Experimentally, PdTe (P63/mmc) has a cohesive energy of 3.24 eV per atom (heats of formation). Experimentally, PdTe (kotulskite, nickeline type, P63/mmc) has a density of 9.18 g/cm³. Within r²SCAN+rVV10, PdTe in R-3m, rhombohedral is found to have a density of 8.21 g cm⁻³, an E_hull (compound itself excluded from the hull) of 110 meV per atom, an atomisation energy per atom of 3.74 eV/atom and a DOS(EF) of 0.56 per eV per atom.

TaNb₂ in I4/mmm, tetragonal was studied in DFT (PBEsol), where its logarithmically averaged phonon energy ħω_log equals 13.3 meV, its London magnetic penetration depth of the defect-free crystal equals 34 nm, its superconducting coherence length in the clean limit equals 31 nm, its relative width of the superconducting gap distribution on the Fermi surface equals 22 % and its λ⟨ω²⟩ equals 289 meV².

Within r²SCAN+rVV10, Cs₃CdBr₅ in I4/mcm, tetragonal is found to have a formation energy per atom of -1.74 eV/atom.

MgSbS₂Br in C2/m, monoclinic was studied in HSE06 hybrid DFT, where its computed smallest direct gap equals 2.75 eV.

As measured, SrSi2 (I41/amd) has a formation enthalpy of -120.9 kJ/mol (298 K, Knudsen effusion mass spectrometry and weight loss). Within r2SCAN meta-GGA, SrSi₂ in P6/mmm, hexagonal is found to have a formation energy per atom of -0.36 eV/atom.

Within r2SCAN meta-GGA, ScIr₃B₂ in P6/mmm, hexagonal is found to have a formation energy per atom of -0.69 eV/atom.

Within r²SCAN, from the optical spectrum, PtSbS in P2₁3, cubic (wavelength: 950, thickness: 200) is found to have a ħω_p (Drude) of 2.65 eV.

BaSr₃ in Pm-3m, cubic was studied in DFT (PBEsol), where its PBEsol orientation-averaged coefficient of linear thermal expansion α at 300 K in the full quasiharmonic approximation equals 21.7 10⁻⁶/K and its proportion of the expansion from γ > 0 modes offset by γ < 0 modes at 300 K in PBEsol equals 1 %.

Within r²SCAN, of the electrons alone, at long wavelengths, Na₃BN₂ in Immm, orthorhombic is found to have an optical refractive index of 1.784 and a birefringence Δn of 0.150.

Within r²SCAN+rVV10 with independent particles and HSE06's gap, SrCuSeF in P4/nmm, tetragonal is found to have a high-frequency dielectric constant ε∞ in the independent-particle approximation of 5.32, a polarization anisotropy of the absorption onset of 0.80 eV, a theoretical maximum solar cell efficiency for a film 500 nm thick of 9.5 % and an α at λ = 589 nm of 0.00 per μm.

Within r²SCAN+U, Nd₂CoAlO₆ in P2₁/m, monoclinic is found to have a volume per atom of 10.7 A^3/atom.

In experiments on BaFe2As2 (I4/mmm), the ordered moment is 0.87 μB (for Fe). Within r2SCAN meta-GGA, BaFe₂As₂ in I4/mmm, tetragonal is found to have a maximum on-site magnetic moment of 2.91 Bohr magnetons, a spontaneous magnetization of 0.00 T and an E(lowest non-FM order) − E(FM) of -279 meV per magnetic atom.

As measured, MoTe2 (P21/m) has a formation enthalpy of -84 kJ/mol (powder, 298.15 K, quoted from O'Hare and Hope). hexagonal MoTe₂ was studied in optB86b-vdW, where its formation energy per atom equals -0.25 eV/atom.

As measured, AsF3 (Pna21) has a static permittivity of 5.7 (solid, below -6 C). Within r2SCAN meta-GGA, AsF₃ in Pna2₁, orthorhombic is found to have an ε(0) of 3.6.

TaTc2Si in Fm-3m was studied in DFT-LDA, where its TDDFT absorption depth at 30.4 nm equals 8.6 nm, its TDDFT absorption depth at 58.4 nm equals 6.8 nm, its R(30.4 nm) from TDDFT equals 1.9 % and its R(58.4 nm) from TDDFT equals 34.4 %.

Within r2SCAN meta-GGA, SmCu₂Ge₂ in I4/mmm, tetragonal is found to have a formation energy per atom of -0.59 eV/atom.

K₂HgSnSe₄ in I-42m, tetragonal was studied in r²SCAN+rVV10, where its net spin moment equals 0.00 μ_B/atom.

As measured, ZnSiAs2 (I-42d) has a formation enthalpy of -92.9 kJ/mol. Within r2SCAN meta-GGA, ZnSiAs₂ in Pna2₁, orthorhombic is found to have a formation energy per atom of -0.27 eV/atom.

Al₅Zr₁₉N₂₄ in P3m1, trigonal was studied in r2SCAN meta-GGA, where its spectral width of the transparent region above the lowest plasmon frequency equals 0.02 eV, its width of the spectral range with hyperbolic behavior equals 0.00 eV, its CIELAB chroma equals 23, its perceptual lightness L* equals 95, its a* (redness/greenness) equals -6 and its yellowness (b*) equals 22.

Within HSE06, on the structure from r²SCAN+rVV10, of the electrons alone, at long wavelengths, Ba₄PtSe₃ in Pm-3m, cubic is found to have a refractive index from the HSE06 hybrid functional of 2.360 and an optical birefringence from the HSE06 hybrid functional of 0.000.

BiMg₃Br₃ in Pm-3m, cubic was studied in r²SCAN+rVV10, where its net spin moment equals 0.00 μ_B/atom.

Ti₂Ag₂Al in I4/mmm, tetragonal was studied in r2SCAN meta-GGA, where its volume per atom equals 16.7 A^3/atom.

Within r²SCAN+rVV10, Ag₂MgTe₂ in P-3m1, trigonal is found to have a net spin moment of 0.00 μ_B/atom.

Within r²SCAN+rVV10, BeP₂O₆ in C222₁, orthorhombic (remark: without LO-TO splitting) is found to have a highest phonon wavenumber at q = 0 (without LO–TO splitting) of 1358 cm⁻¹.

Within r²SCAN, with a core hole, BaAu3 in P6/mmm (element: Au) is found to have a mean Au 4f7/2 BE (with core hole) of 84.40 eV and a maximum Au 4f7/2 BE difference between sites of 0.00 eV.

InAlS₂ in C2/c, monoclinic was studied in r²SCAN+rVV10, where its formation energy per atom equals -0.93 eV/atom.

MgBe₂P₂ in P-3m1, trigonal was studied in r²SCAN+rVV10, where its ε(0) equals 16.2.

Within r²SCAN+rVV10, LiAg₃Br₄ in Pm-3m, cubic is found to have an electron DOS mass of 0.23 mₑ, an electron effective mass in the lightest direction of 0.23 mₑ, an electron effective mass in the heaviest direction of 0.23 mₑ, a CB to CB+1 separation ΔE at the CBM k-point of 0.72 eV, a hole density-of-states effective mass of 2.46 mₑ and a mh* along the lightest direction of 0.73 mₑ.

Within HSE06 hybrid DFT, BaHSCl in C2/m, monoclinic is found to have a computed VBM–CBM gap of 4.90 eV.

Within r²SCAN+rVV10, Pt₂TeSe in R3m, rhombohedral is found to have a net spin moment of 0.00 μ_B/atom.

Li₃NbO₃ in P-6m2, hexagonal was studied in r2SCAN meta-GGA, where its density equals 4.00 g cm⁻³, its E_hull (compound itself excluded from the hull) equals 189 meV per atom and its atomisation energy per atom equals 4.96 eV/atom.

InTeCl in Pnma, orthorhombic was studied in HSE06+D3, where its computed VBM–CBM gap equals 2.64 eV.